First-principles data

We ran DFT-r2SCAN on In2N4ScY (#160) (+1% biaxial strain in the (0001) plane) and found that its reciprocal of the direction-averaged inverse hole effective mass is 0.443 m_0, its E_strained − E_unstrained is 3.022 meV per atom and its average in-plane normal stress (+ tensile, − compressive) is 4.016 GPa.
When Be2N3Sb (#36) is calculated with PET-OMat-S (machine-learned potential), the enthalpy of formation is -0.44 eV/atom.
We ran rev-vdW-DF2 on Ti3Sn (Pm-3m) (-1.2% biaxial strain in the (110) plane) and found that its volume is 17.4 Å³ per atom.
We ran DFT-PBEsol on CaCuO2 (#65) and found that its a-axis length is 5.360 angstrom, its cell parameter along the b axis is 10.97 angstrom, its unit-cell edge length c is 3.138 angstrom, its density is 4.881 g/cc and its ⟨dNN⟩ is 2.051 angstrom.
When Fe2La3O7 (#139) is calculated with DFT-PBEsol (remark: doubtful), the enthalpy of formation is -2.63 eV/atom.
When OSc2 (#164) is calculated with BLYP, the DOS near EF (about ±0.2 eV) is 1.091 states/eV per atom and the average electron speed at the Fermi level is 2.286 10⁵ m/s.
We ran DFT (LDA) on LiNbRuSi (F-43m) and found that its bulk elastic modulus is 201 GPa.
When Ge3Hf2Ni2Si (#38) is calculated with r2SCAN+rVV10, the enthalpy of formation is -0.45 eV/atom.
We ran BEEF-vdW on CrRu3 (#221) (+1.6% uniaxial strain along [001]) and found that its DOS near EF (about ±0.2 eV) is 1.163 states/eV per atom, its average electron speed at the Fermi level is 4.129 10⁵ m/s, its E_strained − E_unstrained is 2.790 meV per atom and its uniaxial stress (tension positive) is 3.933 GPa.
We ran DFT-r2SCAN on In2CoSn (F-43m) and found that its DOS near EF (about ±0.2 eV) is 0.943 states/eV per atom and its average electron speed at the Fermi level is 4.152 10⁵ m/s.
We ran v2-sregTM on CoGeMnRh (#216) and found that its magnetization M is 1.25 μB/atom. Experiment gives CoGeMnRh (F-43m) a saturation moment per atom of 1.225 μB (LiMgPdSn-type (Y-type) cubic Heusler, 5 K, vibrating sample magnetometry up to 50 kOe).
When Cl6CsV (#216) is calculated with PET-OMat-S (machine-learned potential), the volume is 35.7 Å³ per atom.